Calculated properties

GGA-PBE predicts that an ultrathin sheet of BiSb$_{3}$S$_{6}$ (uniaxially strained in-plane by +0.5%, normal to a shortest lattice vector) has an orientationally averaged effective hole mass (harmonic average) of 4.726 m_e, a strain-induced change in total energy of -0.022 meV atom⁻¹ and a uniaxial stress (tension positive) of 0.029 N/m.
PET-OMAD-S+D3(BJ) (machine-learned potential) gives Ga$_{2}$TeSe (P$\bar{6}$m2) a compression modulus of 37 GPa.
GGA-PBEsol gives WMoN$_{2}$ (P3m1) (ordered P3m1 structure with 6% unlike-atom pairs) a ρ of 12.91 g/cm³, a ⟨d$_{NN}$⟩ of 2.147 Å, an a-axis lattice constant of 2.833 Å and a lattice parameter c of 22.78 Å.
HSE predicts that GaSb-I has a computed lowest direct band-gap energy E$_{dir}$ of 0.286 eV. Experiment gives it a band gap of 0.72 eV (sphalerite, at Γ).
GGA-PBEsol gives Li$_{7}$TaO$_{6}$ (R3) (under uniaxial strain of -0.75% in the [1$\bar{1}$00] direction) (remark: doubtful) an electron effective mass of 2.40 m_e.
GGA-PBEsol predicts that BAlN$_{2}$ (P$\bar{4}$m2) has a static ε$_{r}$ of 10.3.
GGA-PBE gives Ag$_{2}$AlInTe$_{4}$ (I$\bar{4}$) ((001) in-plane biaxial strain of +0.8%) a strain-induced change in total energy of 0.453 meV atom⁻¹ and a mean biaxial stress (tension positive) of 0.321 GPa.
GGA-PBE predicts that TaP (P$\bar{6}$m2) (remark: without LO-TO splitting) has a maximum zone-center phonon frequency (no LO-TO splitting) of 361 cm-1. In the lab, TaP (non-centrosymmetric body-centred tetragonal (NbAs type), I41md) shows a highest zone-centre phonon of 410.9 cm⁻¹ (single crystal, 300 K, polarized micro-Raman).